Computed values

compound	space group	case	functional	remark	formation energy per atom [eV atom⁻¹]	measured
GeSiN2O	Cm	-	MACE-MPA-0 (machine-learned potential)	-	-1.18	-
Co2NiSi6	Immm	-	DFT-PBE	doubtful: it includes the strain energy of another functional's geometry	-0.43	-
rock-salt BaS	-	-	PBE+D3(BJ)	-	-2.24	formation enthalpy -460 kJ/mol (298 K)
Sb6SSe2Te6	Cm	-	PBE+D3(BJ)	-	-0.16	-
fluorite-type LaH2	Fm-3m	-	WC	-	-0.74	formation enthalpy -208 kJ/mol, or -0.719 eV/atom (298 K)
MnP-type PtSi	-	-	DFT-PBE	-	-0.66	formation enthalpy -120 kJ/mol (298.15 K)
SiC	P63/mmc	-	DFT-r2SCAN	doubtful: it includes the strain energy of another functional's geometry	0.54	SiC (β, cubic, F-43m): formation enthalpy -65.3 kJ/mol (298 K)
SnGe2N4	I-42d	-	MACE-MPA-0 (machine-learned potential)	-	0.05	-
Co3Ge2SeS	R3m	-	PET-OMat-S (machine-learned potential)	-	-0.19	-
Si2CN4	Aea2	-	PBE+D3	doubtful: it includes the strain energy of another functional's geometry	-0.70	-
MgH4ZnO4	P2/m	-	MACE-MPA-0+D3(BJ) (machine-learned potential)	-	-1.63	-
ZrTiSe4	P2/m	2D sheet, 1 layer	PET-OMat-S (machine-learned potential)	doubtful: it includes the strain energy of another functional's geometry	-1.21	-
CoPt3Cu2	P3m1	-	MACE-MPA-0 (machine-learned potential)	-	-0.07	-
InGaN2	R3m	-	PW91	doubtful: it includes the strain energy of another functional's geometry	-0.26	-
MnFeNi2	P4/mmm	-	DFT-PBE	-	0.00	-
In2SeS	Cm	2D sheet, 1 layer	PBE+D3(BJ)	-	-0.47	-
BaSrZrTiO6	I-4	-	DFT-r2SCAN	-	-3.50	-
Sb2S3	C2/m	-	PET-OMAD-S+D3(BJ) (machine-learned potential)	doubtful: it relaxed to a cell whose proportions differ from the given one's by over 8%	-0.37	Sb2S3 (amorphous): formation enthalpy -151 kJ/mol (298 K, orange form)
Ni2CuIn	P-6m2	-	DFT (LDA)	doubtful: it includes the strain energy of another functional's geometry	0.10	-
Cd4SO3	P-43m	-	DFT-PBEsol	-	-0.87	-
GaTe	I4/mcm	-	DFT (LDA)	-	-0.20	GaTe (C2/m): formation enthalpy -78 kJ/mol (298 K, calorimetry)
SnSi4Ge5	I-4	-	rSCAN	doubtful: it includes the strain energy of another functional's geometry	0.04	-
InGa5As6	P3m1	-	PET-MAD-S 1.6+D3(BJ) (machine-learned potential)	-	-0.40	-
Pb4Sn2Se4TeS	Amm2	-	DFT-PBEsol	-	-0.45	-
Ru3Co4	C2/m	-	DFT-r2SCAN	doubtful: it includes the strain energy of another functional's geometry	0.35	-
In2AlGaO6	Cm	-	DFT-r2SCAN	doubtful: it includes the strain energy of another functional's geometry	-2.16	-
Zr4NiPd3Sn4	P-43m	-	DFT-PBE	-	-0.76	-
Bi2Te3	R-3m	-	PBE+D3	doubtful: it includes the strain energy of another functional's geometry	-0.24	formation enthalpy -78.24 kJ/mol (298 K)
TiTaNbAl9	Cm	-	PET-OMAD-S (machine-learned potential)	-	-0.38	-
WMoTe2Se2	-	2D sheet	DFT-PBEsol	-	-0.39	-
Ba2CaZr3O9	Amm2	-	SevenNet-l3i5 (machine-learned potential)	-	-3.18	-
MnRuP2	Pmn21	-	MACE-MPA-0 (machine-learned potential)	-	-0.63	-